Simulation summary

rhombohedral BaCa₂Sc₄O₉ in R3̄m, rhombohedral by WC -> directionally averaged hole effective mass (harmonic mean) 1.357 m0
tetragonal Cr₂NiPt₅ in I4/mmm, tetragonal by PBEsol -> heat of formation -0.20 eV per atom
YZn2Ga6 in P6/mmm by PBEsol -> V/N 18.0 Å^3/atom
monoclinic CaN₆ in P2₁/m, monoclinic by r2SCAN (remark: without LO-TO splitting) -> top zone-centre optical mode 2334 cm-1
orthorhombic CrV₂CN₂ in Fmmm, orthorhombic, +0.5% biaxial strain in the (001) plane by PBEsol -> V/N 8.6 Å^3/atom
Mg2Hg6S5Se3 in P3m1 by PET-OMat-S (machine-learned potential) -> frequency of the lowest Γ-point optical mode (negative values denote imaginary frequencies) 15.49 cm-1
monoclinic monogermane in C2/c, monoclinic by LDA -> median ħω of optical transitions 4.887 eV
cubic NiFe in Pm3̄m, cubic by LDA -> magnetization M 1.68 μ_B/atom; vs lab value: NiFe (alloy, Fm-3m): saturation moment per atom 1.64 μB (magnetic induction)
cubic Sc₃AlO in Pm3̄m, cubic by PBEsol -> heat of formation -1.55 eV per atom
orthorhombic Cu₃AsTe₄ in Pmn2₁, orthorhombic by r2SCAN -> near-Fermi-level density of states (DOS, window half-width ≈ 0.4 eV) 0.396 states/eV per atom
rhombohedral BaGa₂Al₂O₇ in R32, rhombohedral by r2SCAN -> electron effective mass 0.47 m0
monoclinic In₂ZnSiO₄ in C2/m, monoclinic, +1.5% biaxial strain in the (001) plane by PBEsol -> V/N 12.3 Å^3/atom